MnCo2 (space group Cmcm), (010) surface, 6.3 Å film / DFT (PBEsol) (remark: doubtful) / magnetic moment: 0.5 μB per atom
WIr3Co2 (space group C2/m), (110) surface, 7.6 Å film / DFT (PBEsol) / magnetic moment: 0.5 μB per atom
Fe₃SiZr₂ (space group P6₃/mmc) / DFT (PBEsol) / magnetic moment: 0.6 μB per atom
CoSnF6 (space group R-3), (10-10) surface, 6.0 Å film / r2SCAN meta-GGA / magnetic moment: 0.4 μB per atom
Br₆Li₂U (space group P3̄1c), nanosheet, 1L / rVV10+SOC (remark: not the ground state) / magnetic moment: 0.2 μB per atom
VFeSb (space group P63/mmc), (11-20) surface, 8.7 Å film / DFT (PBEsol) (remark: doubtful) / magnetic moment: 0.1 μB per atom
Mn2AlSi (space group I4/mmm), (100) surface, 3.7 Å film / HSE06 hybrid DFT / magnetic moment: 1.9 μB per atom
AlFe₃V₂, (101)-cut slab, t_film ≈ 11 Å, surface ∥ parent {310}_cubic, outermost Fe → Co / r2SCAN meta-GGA (remark: doubtful) / magnetic moment: 0.2 μB per atom
(110) CrIrMnSi surface (space group F4̄3m), 4.1 Å thick / DFT (PBEsol) / magnetic moment: 1.9 μB per atom
CoLaOP (space group P4/nmm) / r2SCAN meta-GGA / magnetic moment: 0.1 μB per atom [observed: saturation moment per atom 0.075 μB (1111-type tetragonal, powder, 5 K, SQUID dc magnetization)]
(110) IrMnNbRu surface (space group F4̄3m), 4.4 Å thick / PBEsol+SOC / magnetic moment: 0.9 μB per atom
(010) Fe₂MnNi₃ surface (space group Amm2), 6.9 Å thick / r2SCAN meta-GGA / magnetic moment: 2.0 μB per atom
(100) Cr₂F₈MnZn surface (space group C2/m), 10.2 Å thick / r2SCAN+rVV10 (remark: not the ground state) / magnetic moment: 1.1 μB per atom
(112̄0) CrRbSe₂ surface (space group R3m), 7.6 Å thick / r2SCAN meta-GGA / magnetic moment: 0.8 μB per atom
CeFTe (space group P4/nmm) / HSE06 hybrid DFT / magnetic moment: 0.3 μB per atom
CoPtNi2 (space group I-4m2), (100) surface, 3.6 Å film / r2SCAN meta-GGA / magnetic moment: 1.1 μB per atom
OsAlO4 (space group P21/c) / WC / magnetic moment: 0.1 μB per atom
Mn3Sn (space group Fm-3m) / DFT-LDA (remark: not the ground state) / magnetic moment: 2.3 μB per atom
(010) AlNi₂Pt₃ surface (space group Cmmm), 17.4 Å thick / DFT (PBEsol) / magnetic moment: 0.2 μB per atom
(110) C1b MnRhSb surface, 4.2 Å thick / vdW-DF2 / magnetic moment: 1.3 μB per atom
(110) L21 Cu₂InMn surface, 6.5 Å thick / AM05 / magnetic moment: 1.0 μB per atom
(110) Heusler Au₂DyIn surface, 4.9 Å thick / PBEsol+SOC / magnetic moment: 1.1 μB per atom
BaCo6As4 (space group I4/mmm), (101) surface, 7.4 Å film / r2SCAN meta-GGA (remark: doubtful) / magnetic moment: 0.4 μB per atom
Mn₂PdPtTe₈ (space group C2/m) / WC / magnetic moment: 0.4 μB per atom